## rock-salt NZr [Fm-3m]
PBE results
elastic constant C44: 117.9 GPa
Poisson's ratio (Hill average): 0.253
longitudinal speed of sound in a polycrystal: 7.909 km/s
transverse speed of sound in a polycrystal: 4.550 km/s
elastic Debye temperature: 653.6 K
expt.: C44 138 GPa (295 K, neutron scattering), Poisson's ratio 0.25, Debye temperature 515 K (B1, calorimetric, computed per mole of metal atoms only, low-temperature specific heat)

## KYF4 [R-3m]
SevenNet-0 (machine-learned potential) results
elastic constant C44: 25.09 GPa
Poisson's ratio (Hill average): 0.280
longitudinal speed of sound in a polycrystal: 5.019 km/s
transverse speed of sound in a polycrystal: 2.776 km/s
elastic Debye temperature: 362.0 K

## HgS [P63mc]
PBE results
remark: doubtful
elastic constant C44: 12.28 GPa
Poisson's ratio (Hill average): 0.368
longitudinal speed of sound in a polycrystal: 3.110 km/s
transverse speed of sound in a polycrystal: 1.419 km/s
elastic Debye temperature: 158.9 K
expt.: HgS (cinnabar, P3121): longitudinal speed of sound 2.4 km/s, transverse speed of sound 1.27 km/s; HgS (phase not stated): Debye temperature 152 K (calorimetric, extrapolated to 0 K)

## O2SrZn [P4/mmm]
PBEsol results
elastic constant C44: 59.95 GPa
Poisson's ratio (Hill average): 0.267
longitudinal speed of sound in a polycrystal: 5.994 km/s
transverse speed of sound in a polycrystal: 3.381 km/s
elastic Debye temperature: 467.4 K

## CrMoO6 [P4/mmm]
CHGNet 0.3.0 (machine-learned potential) results
elastic constant C44: 35.65 GPa
Poisson's ratio (Hill average): 0.291
longitudinal speed of sound in a polycrystal: 8.041 km/s
transverse speed of sound in a polycrystal: 4.363 km/s
elastic Debye temperature: 614.3 K

## Mn2Ni3Zn [P4/mmm]
MACE-MPA-0 (machine-learned potential) results
elastic constant C44: 112.1 GPa

## CaVSi [P4/nmm]
MACE-MPA-0 (machine-learned potential) results
elastic constant C44: 31.36 GPa
Poisson's ratio (Hill average): 0.302
longitudinal speed of sound in a polycrystal: 5.342 km/s
transverse speed of sound in a polycrystal: 2.846 km/s
elastic Debye temperature: 342.8 K

## C3Ge9Sn4 [P3m1]
PET-OMAD-S (machine-learned potential) results
elastic constant C44: 31.68 GPa
Poisson's ratio (Hill average): 0.288
Vickers hardness (empirical estimate): 5.462 GPa
longitudinal speed of sound in a polycrystal: 4.577 km/s
transverse speed of sound in a polycrystal: 2.496 km/s
elastic Debye temperature: 301.3 K

## fcc Pd
PBEsol results
elastic constant C44: 78.87 GPa
Poisson's ratio (Hill average): 0.379
longitudinal speed of sound in a polycrystal: 4.814 km/s
transverse speed of sound in a polycrystal: 2.126 km/s
elastic Debye temperature: 292.4 K
expt.: C44 71.7 GPa (single crystal), Poisson's ratio 0.39 (296 K, annealed), longitudinal speed of sound 4.68 km/s (polycrystal), transverse speed of sound 1932 m/s (polycrystal, 293 K), Debye temperature 274 K (bulk value)

## KLaO6Sn2 [P4/mmm]
MACE-MPA-0 (machine-learned potential) results
elastic constant C44: 72.86 GPa

## In4PSb3 [P-4m2]
r2SCAN results
elastic constant C44: 31.38 GPa
Poisson's ratio (Hill average): 0.284
Vickers hardness (empirical estimate): 3.677 GPa
longitudinal speed of sound in a polycrystal: 3.853 km/s
transverse speed of sound in a polycrystal: 2.116 km/s
elastic Debye temperature: 219.7 K

## GaN2Y [P4/mmm]
PBEsol results
elastic constant C44: 102.5 GPa
Poisson's ratio (Hill average): 0.240
longitudinal speed of sound in a polycrystal: 7.052 km/s
transverse speed of sound in a polycrystal: 4.125 km/s
elastic Debye temperature: 587.8 K

## GeSn [Fm-3m]
LDA results
elastic constant C44: 8.82 GPa
Poisson's ratio (Hill average): 0.358
longitudinal speed of sound in a polycrystal: 3.771 km/s
transverse speed of sound in a polycrystal: 1.774 km/s
elastic Debye temperature: 210.6 K

## CSiTaTi [R3m]
SevenNet-0 (machine-learned potential) results
elastic constant C44: 83.47 GPa
Poisson's ratio (Hill average): 0.330
longitudinal speed of sound in a polycrystal: 5.788 km/s
transverse speed of sound in a polycrystal: 2.916 km/s
elastic Debye temperature: 409.6 K

## AsLi2O6Ta [P4/m]
PBE results
elastic constant C44: 90.36 GPa

## AsGa2Sb [P3m1]
SevenNet-l3i5 (machine-learned potential) results
elastic constant C44: 19.81 GPa
Poisson's ratio (Hill average): 0.285
Vickers hardness (empirical estimate): 3.357 GPa
longitudinal speed of sound in a polycrystal: 3.760 km/s
transverse speed of sound in a polycrystal: 2.061 km/s
elastic Debye temperature: 229.0 K